Calculated properties

Ac₅Pb₃Ge in P6₃/mcm, no. 193; DFT-r2SCAN; bulk modulus B: 39 GPa
Ca₂PtInGaAs₃ in P3m1, no. 156, (01-11) surface plane; r²SCAN+rVV10; surface energy per unit area: 0.85 J/m2
Ag₃Cu₃Ta₂Te₈ in R3m, no. 160, temperature: 300; DFT-r2SCAN; highest principal lattice thermal conductivity (LTC) at 300 K from an r2SCAN phonon BTE calculation: 1.77 W/m·K; lattice contribution to the thermal conductivity at 300 K (directional average, single isotope per element, r2SCAN + BTE): 1.78 W/m·K; four-phonon (4ph) share of scattering among the phonons responsible for heat transport at 300 K from the Peierls–Boltzmann equation in r2SCAN: 12.9 %; cutoff MFP giving half of the total lattice thermal conductivity at 300 K by the BTE with the r2SCAN meta-GGA: 83.6 nm; lattice thermal conductivity along the a axis at 300 K from the Boltzmann transport equation with r2SCAN: 1.77 W/m·K; b-axis κl at T = 300 K obtained by solving the BTE with the r²SCAN functional: 1.77 W/m·K
CaTi₂O₄ in Cmcm, no. 63; r²SCAN+U with independent particles and r²SCAN+U's gap; IPA optical dielectric constant: 5.04; α(589 nm): 2.53 per μm; photovoltaic efficiency limit for an absorber thickness of 30 nm: 2.8 %
RhTa₉O₂₄ in P1, no. 1; r²SCAN+rVV10; calculated electronic band gap: 1.99 eV
CaHf₃S₆ in C2/m, no. 12, (131) surface plane; r²SCAN+rVV10; surface energy per unit area: 0.67 J/m2
Ca₂Ta₂O₆F in Fd-3m, no. 227; r²SCAN+rVV10; current spin polarisation (positive for majority spin): -18 %; r.m.s. velocity on the Fermi surface: 1.21 10⁵ m/s; smallest principal plasma frequency: 0.58 eV; ρλ: 205.0 10⁻¹⁶ Ω m²; resistivity times electron mean free path along the axis where the product is smallest: 205.0 10⁻¹⁶ Ω m²; ρλ figure of merit along the least favorable axis: 205.0 10⁻¹⁶ Ω m²
Mg₂VO₄ in I4₁/amd, no. 141; r²SCAN+U; E_form: -2.79 eV/atom
CuAlSi₂P₄ in I-42m, no. 121; DFT-HSE06; E_form: -0.37 eV/atom
AgCuVO4 in Pnma; r²SCAN+U; largest atom-resolved magnetic moment: 0.70 Bohr magnetons; saturation magnetization: 0.00 T; ferromagnetic stabilization energy relative to the lowest competing magnetic order: -16 meV per magnetic atom; vs expt.: ordered moment = 0.13 μB (for Cu, 0.13 K, neutron powder diffraction)
Co2P in P-6; DFT-r2SCAN; calculated electronic band gap: 0.00 eV
BaSrAgInP₂H₂ in Pmna, no. 53; DFT-HSE06; calculated direct band gap: 1.75 eV
Zn₇Al₂(Br₂)₂(OH)₁₄Cl₂F₄ in P-1, no. 2; r²SCAN+rVV10; volume: 12.3 Å³ per atom
Gd₂NpO₆ in Immm, no. 71; r²SCAN+U; crystallographic density Dx: 9.27 g/cm³; E_hull (compound itself excluded from the hull): 24 meV per atom
Hf₄S₇Cl in P3m1, no. 156, start: r²SCAN; G0W0@r²SCAN; excited-electron lifetime at 2 eV from one-shot GW: 1.5 fs; inelastic mean free path of electrons at 2 eV from one-shot GW: 0.5 nm; inelastic mean free path of electrons at 5 eV from one-shot GW: 0.5 nm
TiSi₃₉C₄₀ in Pm, no. 6; DFT-HSE06; crystallographic density Dx: 3.26 g/cm³; E_hull (compound itself excluded from the hull): 30 meV per atom
Zr₄MoGe₃ in P-31m, no. 162, (11-22) surface plane; DFT-r2SCAN; surface energy per unit area: 1.95 J/m2
In₄Se₂S₃ in P-3m1, no. 164; DFT-PBEsol; net magnetization: 0.00 μ_B/atom
TiNiSb₂ in P-3m1, no. 164, (10-10) surface plane, NSP calculation; DFT-PBEsol; work function Φ: 4.74 eV
NdB₂C in Pbam, no. 55; DFT-r2SCAN; r2SCAN square-wire resistivity ρ (w = 8 nm, T = 300 K): 45.6 uOhm cm
Ir2GaGe in Pmn21; r²SCAN+rVV10; crystallographic density Dx: 14.13 g/cm³; E_hull (compound itself excluded from the hull): 87 meV per atom; cohesive energy: 5.87 eV/atom; D(EF): 0.50 per eV per atom
BaCaMg₄Bi₄ in P-3m1, no. 164, (01-13) surface plane; DFT-r2SCAN; surface energy per unit area: 0.49 J/m2
NiPd₃O₄ in Pmna, no. 53, temperature: 300; Boltzmann equation in r²SCAN+U (remark: without scattering by spins); r2SCAN+U direction-averaged lattice thermal conductivity κL at 300 K: 35.7 W/m·K; lowest directional κL at 300 K (r2SCAN+U, phonon BTE): 30.76 W/m·K; lattice thermal conductivity anisotropy κ_max/κ_min at 300 K (r2SCAN+U, BTE): 1.33
Cd₂TiSnO₆ in P2₁/c, no. 14; HSEsol; net magnetization: 0.00 μ_B/atom
scheelite-type sodium perrhenate; HSEsol; calculated electronic band gap: 5.30 eV
Cs₆CdIn₆Sn₆ in R-3, no. 148; DFT-HSE06; calculated direct band gap: 0.99 eV; calculated energy gap including spin-orbit interaction: 0.97 eV
CeHf₇O₁₆ in C2, no. 5; DFT-r2SCAN; shear modulus: 69 GPa; elastic modulus: 181 GPa
Cs2Rb3SnP3 in P21/c, temperature: 300; r²SCAN+rVV10; c-axis lattice thermal conductivity at 300 K from the Boltzmann transport equation with r2SCAN: 0.38 W/m·K
Na₅Ca₄(AsO₄)₄F in I-4, no. 82; DFT-PBEsol; fully quasi-harmonic average linear thermal expansivity at 300 K using the PBEsol functional: 22.5 ppm/K; fraction of the positive expansion contribution compensated by NTE modes (mode Grüneisen parameter γi < 0) at 300 K, calculated with PBEsol: 0.00 %
Li₇NbO₆ in R3, no. 146; DFT-r2SCAN; crystallographic density Dx: 3.08 g/cm³; E_hull (compound itself excluded from the hull): 39 meV per atom; cohesive energy: 4.79 eV/atom
Na₃BaTa₄O₁₂ in Im-3, no. 204; DFT-r2SCAN; Allen-Dynes logarithmic average frequency ωln calculated with the r2SCAN functional: 33.9 meV; twice the first moment of the Eliashberg function α²F(ω) in r2SCAN: 458 meV²
AgGa₂Si₂AsP₄ in C2, no. 5; DFT-HSE06; calculated direct band gap: 1.34 eV; calculated energy gap including spin-orbit interaction: 1.25 eV